First-principles data

According to DFT (r2SCAN), ZrRe2 (P63/mmc) has a calculated E_gap of 0.00 eV. In the lab, it shows a band gap of 0 eV (C14, a metal, no gap).
According to DFT (r2SCAN), Sc3AsS2 (Immm) has a calculated E_gap of 0.00 eV.
According to hybrid DFT (HSE06), buetschliite (K2Ca(CO3)2) has a calculated E_gap of 6.18 eV.
At the DFT (r2SCAN) level, PdPtSn4 (P4/mmm) shows a calculated E_gap of 0.00 eV.
At the r2SCAN+rVV10 level, AgAuBr4 (Ibam) shows a calculated E_gap of 0.24 eV.
According to DFT (r2SCAN), Ba2NdGaO5 (P21) (remark: 4f levels left out) has a calculated E_gap of 4.13 eV.
According to hybrid DFT (HSE06), indium sesquiselenide (In2Se3) (C2/m) has a calculated E_gap of 1.33 eV. In experiments on In2Se3 (phase not stated), the band gap is 1.3 eV.
At the DFT (r2SCAN) level, CaMg4GeSi2 (P4/mmm) shows a calculated E_gap of 0.00 eV.
According to DD-r2SCANH with spin-orbit coupling, 2H-plumbous iodide has a calculated E_gap of 2.53 eV. In experiments on it, the band gap is 2.55 eV (a direct gap, at about 4 K, from the exciton series).
According to hybrid DFT (HSE06), SrZn2As2 (P-3m1) has a calculated E_gap of 1.11 eV.
At the hybrid DFT (HSE06) level, Ca3La(BO3)3 (Ama2) shows a calculated E_gap of 6.05 eV.
According to hybrid DFT (HSE06), NaLi2F3 (P-62m) has a calculated E_gap of 8.36 eV.